DFT results

| formula | space group | case | theory | remark | result | measured |
|---|---|---|---|---|---|---|
| tetragonal ReKCl<sub>4</sub>F<sub>2</sub> | I4/mmm | - | DFT (PBEsol) | - | formation energy -1.4 eV/atom | - |
| β-quartz GeO<sub>2</sub> | P6<sub>2</sub>22 | - | MACE-MPA-0+D3(BJ) (machine-learned potential) | - | volume 17 Å³/atom | GeO2 (P42/mnm): volume 9.21 Å³/atom (diffraction) |
| Cs2Bi2O5 | P1 | - | DFT (PBEsol) | - | mean electronic relative permittivity 4.696; long-wavelength refractive index (mean over directions) 2.167 | - |
| FrAgSnCl6 | P312 | - | SOGGA | - | electron effective mass 0.90 m_e | - |
| orthorhombic titanium silicide TiSi(010) surface | Cmcm | 4.7 Å film | hybrid DFT (HSE06) | - | density of states within about 0.2 eV of the Fermi level 0.217 states/eV per atom | - |
| orthorhombic copper rhenium cobalt silicide Cu<sub>2</sub>ReCo<sub>3</sub>Si<sub>3</sub> | Amm2 | - | SCAN+rVV10 | doubtful: it includes the strain energy of another functional's geometry | formation energy -0.2 eV/atom | - |
| YFePdSi2 | I-4m2 | - | DFT (PBEsol) | - | formation energy -0.9 eV/atom | - |
| trigonal Sc-Fe-Al compound ScFe<sub>8</sub>Al<sub>3</sub> | P3m1 | - | PBEsol+DMFT | - | largest lasting moment of a d shell in the paramagnet 1.226 μB; largest instantaneous moment of a d shell 2.106 μB | - |